DFT results

[HSE06 hybrid DFT] WSSe, atomically thin sheet, bilayer, one layer rotated by 180°, Se at the hollow site: theoretical band gap = 1.6 eV
[HSE06@PBE] ordered In₀.₅Ga₀.₅S₀.₅Se₀.₅, atomically thin sheet, parallel-stacked bilayer, S on top of Se: theoretical band gap = 2.1 eV
[revPBE] rhombohedral BaSrZnMoO₆ (space group R3̄m), superlattice with a 2 + 2 repeat: theoretical band gap = 2.1 eV
[r2SCAN meta-GGA] rhombohedral Ni₃S₂: theoretical band gap = 0.0 eV; vs lab value: band gap = 0 eV (a metal, no gap)
[DFT (PBE)] eta-AuSn₄ (space group Ccce): theoretical band gap = 0.0 eV
[DFT-LDA] Bi₂Se₂Te, atomically thin sheet, parallel-stacked bilayer, Se on top of Bi: theoretical band gap = 0.7 eV
[HSE06@PBE] trigonal H₂CaCdO₂Cl₂ (space group P3m1), superlattice with a 3 + 3 repeat: theoretical band gap = 4.1 eV
[HSEsol] Bi₂Te₃, atomically thin sheet, bilayer, one layer rotated by 180°, Te directly above Te: theoretical band gap = 1.2 eV
[WC] MoS2, sheet: theoretical band gap = 1.8 eV
[HSE06@PBE] tetragonal ordered Si₀.₅Ge₀.₅O₂ (space group P4̄2₁m), superlattice with a 2 + 2 repeat: theoretical band gap = 4.5 eV
[GLLB-SC] tetragonal ordered Hf₀.₅Ti₀.₅O₂ (space group P4̄m2): theoretical band gap = 4.4 eV; vs lab value: Hf0.5Ti0.5O2 (orthorhombic, Pbcn): optical gap = 3.42 eV (nanostructure, nanocrystalline sputtered film, allowed indirect transition, optical transmission)
[AM05] orthorhombic TaInSeS (space group Pmm2), superlattice with a 1 + 1 repeat: theoretical band gap = 0.0 eV